First-principles data

Compound & Symmetry & System & Theory & Volume per atom [A^3/atom] & observed \\
\hline
InN (indium nitride) & - & - & AM05 & 15.5 & volume = 15.39 Å³/atom (diffraction) \\
W2TeO9 & Cmmm & at 2.5 GPa & PET-OMAD-S (machine-learned potential) & 15.0 & - \\
Al$_{2}$YScO$_{6}$ & P-3m1 & at 5 GPa & DFT (PBE) & 11.0 & - \\
ThCr2Si2-type Pd$_{2}$SrSb$_{2}$ & - & +0.75% biaxial strain in the (001) plane & DFT (PBE) & 24.8 & - \\
IrCo2Si6 & P-3m1 & - & DFT (r2SCAN) & 13.4 & - \\
Pb3Se2Te & Immm & - & revTPSS & 30.7 & - \\
Bi$_{2}$Ba & P6/mmm & - & PET-MAD-S 1.6 (machine-learned potential) & 40.1 & - \\
Sr2TaSnO6 & P4/mmm & - & SevenNet-0 (machine-learned potential) & 13.9 & - \\